derived from displacements and Berry phases for the dielectric response (r2SCAN) gives CdMnSn₂O₆ in R3, #146 an ω_min of the polar optical modes of 118 1/cm.
DFT (r2SCAN) gives RePO₅ in C2/c, #15 a ρ_calc of 4.83 g/cc, a decomposition energy ΔE_d (compound minus competing phases) of 0 meV per atom and an E_coh per atom of 5.55 eV atom⁻¹.
DFT (r2SCAN) gives Mg2Zn3Te5 in C2 a shear elastic modulus of 19 GPa and a Young modulus of 50 GPa.
DFT (r2SCAN) predicts that the (111) surface of pyrochlore Bi2Sn2O7 in Fd-3m (remark: may be polar) has a surface energy per unit area of 1.3 J/m².
DFT (r2SCAN) predicts that scrutinyite-type SnO₂ has a bulk modulus B of 200 GPa. In the lab, it shows a bulk modulus of 208 GPa (powder, X-ray diffraction in a diamond anvil cell).
DFT (r2SCAN) predicts that Nb₈Ru in I4/mmm, #139 has a ρ_calc of 8.94 g/cc, a decomposition energy ΔE_d (compound minus competing phases) of -3 meV per atom, an E_coh per atom of 6.52 eV atom⁻¹ and a density of states at the Fermi energy of 0.91 per eV per atom.
r2SCAN+rVV10 predicts that K₆CdTe₄ in P6₃mc, #186 has a shear elastic modulus of 7 GPa and a Young modulus of 18 GPa.
r2SCAN+rVV10 predicts that the (112) surface of AgCu2AsTe4 in I-42m has a surface energy per unit area of 0.4 J/m².
DFT (r2SCAN) gives the (10-2) surface of Ni4GeSi3 in P21/m (no spin) a surface energy per unit area of 1.8 J/m².
DFT (r2SCAN) gives Bi2Ru2O7 in Fd-3m a max. atomic moment of 0.97 μB, a magnetization of 0.00 T, an absolute value of the spin polarization at E_F of 0.00 % and an E(lowest non-FM order) − E(FM) of -78 meV per magnetic atom.
hybrid DFT (HSE06) predicts that Ag₂CdGeTe₃S in Cm, #8 has a calculated band gap of 0.8 eV.
DFT (r2SCAN) gives TaNbO₄ in I4₁, #80 a bulk modulus B of 242 GPa.